## fluorite-type Sn2Pt
MACE-MPA-0 (machine-learned potential) results
volume per atom: 24 Å3/atom
experiment: volume = 22.25 Å³/atom (diffraction)

## InGaO3 (space group R-3)
PBEsol results
volume per atom: 11 Å3/atom
experiment: InGaO3 (P63/mmc): volume = 11.42 Å³/atom (diffraction)

## ZrO2 (space group P42/nmc)
PBE results
volume per atom: 12 Å3/atom
experiment: volume = 11.13 Å³/atom (diffraction)

## AlIn2Sb2As (space group P3m1)
PBEsol results
volume per atom: 31 Å3/atom